First-principles data

With r2SCAN+rVV10, we obtain for cubic H<sub>7</sub>Mn<sub>6</sub>N<sub>2</sub>Re (Fm-3m) a computed E<sub>gap</sub> of 0.00 eV. With HSE06 hybrid DFT, we obtain for trigonal CuP<sub>2</sub>YZn (P3m1) a computed E<sub>gap</sub> of 0.46 eV. With HSE06 hybrid DFT, we obtain for cubic AlCaF<sub>6</sub>Rb (F-43m) a computed E<sub>gap</sub> of 9.52 eV. Calculations on monoclinic B<sub>2</sub>F<sub>8</sub>LiNa (P2<sub>1</sub>/c) with r2SCAN0 yield a computed E<sub>gap</sub> of 12.01 eV. With HSE06 hybrid DFT, we obtain for rhombohedral Bi<sub>4</sub>S<sub>3</sub>Te<sub>3</sub> (R3m) a computed E<sub>gap</sub> of 0.75 eV. Experiment gives Bi2Te1.5S1.5 (alloy, R-3m) a band gap of 0.2 eV (ARPES at 10-80 K). Calculations on ZnTlAs (P63/mmc) with r2SCAN+rVV10 yield a computed E<sub>gap</sub> of 0.00 eV. With r2SCAN meta-GGA, we obtain for rhombohedral FeK<sub>4</sub>O<sub>12</sub>Te<sub>3</sub> (R3m) a computed E<sub>gap</sub> of 1.09 eV. Calculations on trigonal Pt<sub>5</sub>Sn<sub>5</sub>Th<sub>3</sub>Zr<sub>2</sub> (P3m1) with HSE06 hybrid DFT yield a computed E<sub>gap</sub> of 0.14 eV. With HSE06 hybrid DFT, we obtain for NaAlTe2 (I4/mcm) a computed E<sub>gap</sub> of 2.06 eV. Calculations on vacancy-ordered double perovskite K2TiCl6 (Fm-3m) with r2SCAN+rVV10 yield a computed E<sub>gap</sub> of 2.34 eV. With HSE06 hybrid DFT, we obtain for trigonal AtF<sub>6</sub>Tl (P3m1) a computed E<sub>gap</sub> of 5.07 eV. With r2SCAN meta-GGA, we obtain for orthorhombic F<sub>4</sub>MnNa<sub>2</sub> (Pbam) a computed E<sub>gap</sub> of 2.94 eV. With r2SCAN meta-GGA, we obtain for RbAuBr3 (C2/m) a computed E<sub>gap</sub> of 0.73 eV. Calculations on CaCu2S2 (I41/amd) with DD-r2SCANH with spin-orbit coupling yield a computed E<sub>gap</sub> of 3.00 eV. Calculations on CsRbPdI4 (I-4m2) with HSE06 hybrid DFT yield a computed E<sub>gap</sub> of 1.87 eV. Calculations on vacancy-ordered double perovskite cesium hexachlorotitanate with HSE06 hybrid DFT yield a computed E<sub>gap</sub> of 3.61 eV. In the lab, Cs2TiCl6 (Fm-3m) shows an optical gap of 2.54 eV (film, optical absorption onset).